Computed values

formula, symmetry, case, method, remark, result, expt.
orthorhombic ZnSiN2, -, "temperature: 300, grain: 20, mass of: Zn, mass: 28.0", "Boltzmann equation in r2SCAN, with Zn's mass set to 28", -, "directionally averaged κ_L at 300 K from the r2SCAN phonon BTE with one element's mass altered 73.23 W/m·K; largest eigenvalue of κ_lat (r2SCAN, phonon BTE, T = 300 K, one element's mass altered) 78.10 W/m·K; lattice thermal conductivity along the least conductive direction at 300 K (BTE, r2SCAN, one element's atomic mass modified) 68.91 W/m·K; lattice thermal conductivity anisotropy κ_max/κ_min at 300 K with one element's mass changed (BTE, r2SCAN) 1.13; isotopically pure average lattice thermal conductivity at 300 K (r2SCAN, BTE, one element's mass changed) 75.11 W/m·K; mean phonon Γ/ω at 300 K (r2SCAN BTE, atomic mass of one species altered) 0.60 %", -
V2TiCl6, P-31m, "temperature: 300, grain: 20", r2SCAN+U+rVV10, -, "4-phonon to total scattering rate ratio τ_4ph⁻¹/τ_tot⁻¹ for heat-carrying modes (phonon BTE, r2SCAN+U, 300 K) 8.2 %; MFP above which phonons contribute half of κ_L at 300 K from the Boltzmann transport equation with r²SCAN+U 36.0 nm", -
SnCa3Br3, Pm-3m, -, r²SCAN, -, shear modulus 15 GPa; Young's modulus (Y) 38 GPa, -
ZnTc16Zr4Sc3, P3m1, -, r²SCAN, -, mean atomic volume 16.6 A^3/atom, -
monoclinic NbAlO4, -, -, HSE06, -, "calculated smallest direct band-gap energy E_g,dir 5.37 eV", -
Au6Th3Ba3Sb8, R3, -, HSE06, -, "calculated smallest direct band-gap energy E_g,dir 1.14 eV", -
Ru2ScGe2, I4/mmm, -, r²SCAN, -, density 7.74 g/cm3; energy above the convex hull of competing phases 75 meV per atom; E_coh per atom 5.42 eV per atom; density of states at the Fermi energy 0.51 per eV per atom, -
GaP3N6, I-42d, -, r²SCAN, -, net magnetization 0.00 Bohr magnetons per atom, -
Ca2TiO4, Fd-3m, -, HSE06, -, ΔH_f -3.13 eV per atom, -
α-PbO2-type GeO2, -, "temperature: 300, bands: hse06, carriers: electrons, doping: 19", r2SCAN's bands fitted to HSE06's (with spin-orbit coupling), -, E_CBM − E_VBM of the bands used (HSE06+SOC) 3.98 eV, -
VBeF4, Cmcm, -, r2SCAN+rVV10, without LO-TO splitting, highest phonon wavenumber at q = 0 (without LO–TO splitting) 961 cm⁻¹, -
PtTe2, R-3m, -, "r2SCAN, from the optical spectrum", -, ħω_p (Drude) 2.58 eV, "PtTe2 (P-3m1): plasma energy = 3.43 eV (in the basal plane, at 10 K, from infrared reflectivity, on a single crystal)"